According to PBE+D3(BJ), ordered GaTe0.5Se0.5 [R3m] (at 8 GPa) has a wavenumber of the lowest-lying optical phonon at the Brillouin zone centre (negative if imaginary) of 50.42 cm^-1. According to r2SCAN+D4, AgCuHgI4 [P222] (remark: doubtful: it includes the strain energy of another functional's geometry) has a heat of formation of -0.5 eV/atom. At the RPBE+D3 level, zinc-blende CdS [F-43m] (-1.5% biaxial strain in the (111) plane) shows a m_e* of 0.14 mₑ. Measurements on unstrained CdS (wurtzite, zincblende) find an electron mass of 0.21 m_e (300 K). At the DFT (r2SCAN) level, LuS2 [P4/nmm] shows a density of states N(E) averaged over approximately E_F ± 0.2 eV of 0.127 states/eV per atom. At the rigid-ion Morse (force field) level, Ba2SnTiO6 [Fm-3m] (+2% biaxial strain in the (001) plane) shows a volume per atom of 14 Å³ per atom. At the DFT-PBEsol level, RuCoAl2 [P4/mmm] shows a volume per atom of 12 Å³ per atom. According to DFT (r2SCAN), Sr3ZrHfTiO9 [Amm2] (-0.75% biaxial strain in the (100) plane) has a volume per atom of 13 Å³ per atom. According to MACE-MPA-0+D3(BJ) (machine-learned potential), cubic LaAlO3 (remark: without LO-TO splitting) has a highest optical phonon frequency at Γ of 648 cm^-1. According to DFT (LDA), Cd2ZnS3 [I-4m2] (+2% uniaxial strain along [100]) has a m_e* of 0.14 mₑ. At the DFT-PBEsol level, Ru3RhCo2Al6 [Cm] shows a cell length a of 8.308 Å, a b of 5.845 Å, a c-axis length of 6.565 Å, a mass density of 7.544 g/cm³, an average nearest-neighbor distance of 2.505 Å and a lattice angle β of the conventional cell of 108.7 °. At the DFT-PBE level, an ultrathin sheet of GeSe (+1% biaxial strain in its plane) shows a VBM depth below vacuum of 4.7 eV. At the HSE06@PBE level, an ultrathin sheet of WSe2 shows a calculated VBM–CBM gap of 2.2 eV. According to MACE-MPA-0 (machine-learned potential), InB5P2Sb4 [P3m1] has an elastic stiffness constant C44 of 35.52 GPa, a Hill-averaged Poisson ratio of 0.330, an estimated Vickers hardness (empirical correlation) of 6.351 GPa, an isotropic aggregate V_P of 5.578 km/s, an isotropic aggregate V_S of 2.807 km/s and a Debye temperature from elastic constants of 353.6 K. At the DFT-PBEsol level, Na6PBi [P-6m2] (+0.75% biaxial strain in the (0001) plane) shows a volume per atom of 27 Å³ per atom. According to DFT (LDA), ordered Sn0.5Si0.5O2 [Cmmm] has a wavenumber of the lowest-lying optical phonon at the Brillouin zone centre (negative if imaginary) of 134.8 cm^-1. According to DFT-PBE, NbTi3O8 [C222] (-1% biaxial strain in the (001) plane) has a volume per atom of 12 Å³ per atom. According to DFT-PBEsol, CsNaSnF6 [P3m1] (remark: without LO-TO splitting) has a highest optical phonon frequency at Γ of 553 cm^-1. At the DFT (LDA) level, CaMgSi2O6 diopside (remark: without LO-TO splitting) shows a highest optical phonon frequency at Γ of 1063 cm^-1. Experiment gives it a highest zone-centre phonon of 1074 cm⁻¹ (powder, FTIR absorption peak). According to DFT-PBE, ordered In0.5Sc0.5N [C2/m] has a heat of formation of -1.0 eV/atom. According to CHGNet 0.3.0 (machine-learned potential), B2 RuAl [Pm-3m] (-1.5% biaxial strain in the (001) plane) has a volume per atom of 13 Å³ per atom. In experiments on unstrained RuAl (Pm-3m), the volume is 13.39 Å³/atom (diffraction). At the DFT (LDA) level, NbVC [P3m1] shows a density of states N(E) averaged over approximately E_F ± 0.2 eV of 0.636 states/eV per atom and an average v_F of 2.429 10⁵ m/s. At the PBE+U level, Ir2MnF12 [I-42d] shows a largest on-site spin moment of 4.660 Bohr magnetons. According to DFT-PBE, Pb2SnTiO6 [R3m] has a reciprocal of the direction-averaged inverse hole effective mass of 0.693 mₑ. At the DFT-PBE level, ZrTaTi2Si4 [Fmmm] (remark: doubtful: it includes the strain energy of another functional's geometry) shows an energy per atom referenced to the Pmmm atomic arrangement of 9.708 meV per atom. According to DFT-PBEsol, MgTiO3 [C2/m] (+1% biaxial strain in the (001) plane) (remark: doubtful) has a m_e* of 4.91 mₑ. According to DFT-PBE, Ag6InSn [P4/mmm] (+2% biaxial strain in the (100) plane) has a c-axis length of 8.698 Å, a mass density of 9.444 g/cm³, an average nearest-neighbor distance of 2.980 Å, a distance from indium to the closest atom in its first coordination shell of 2.977 Å, a maximum distance from In to its first-shell neighbors of 3.054 Å and a strain along the (100) plane normal of -3.119 %. According to DFT-PBEsol, MnNbO4 [Cmmm] (remark: not the ground state) has a bulk elastic modulus of 143 GPa. According to DFT-PBEsol, an ultrathin sheet of MoS2 has a cell length a of 3.140 Å, an average nearest-neighbor distance of 2.391 Å and a distance between the outermost atomic planes of 3.117 Å. At the PET-MAD-S 1.6 (machine-learned potential) level, IrRh [Pmmm] (-1.5% uniaxial strain along [001]) shows a volume per atom of 14 Å³ per atom. At the DFT (r2SCAN) level, MnTe [R-3m] shows a magnetic moment per atom of 0.0 Bohr magnetons per atom. At the DFT (r2SCAN) level, SnSi4Ge5 [I-4] (+0.5% uniaxial strain along [001]) shows a cell length a of 8.917 Å, a c-axis length of 5.684 Å, a mass density of 4.367 g/cm³, an average nearest-neighbor distance of 2.424 Å, a distance from silicon to the closest atom in its first coordination shell of 2.400 Å and a maximum distance from Si to its first-shell neighbors of 2.423 Å. At the DFT-PBE level, ScAl3O6 [P-3m1] shows a cell length a of 3.137 Å, a c-axis length of 11.71 Å, a mass density of 3.694 g/cm³, an average nearest-neighbor distance of 1.909 Å, a distance from aluminum to the closest atom in its first coordination shell of 1.811 Å and a maximum distance from Al to its first-shell neighbors of 2.032 Å.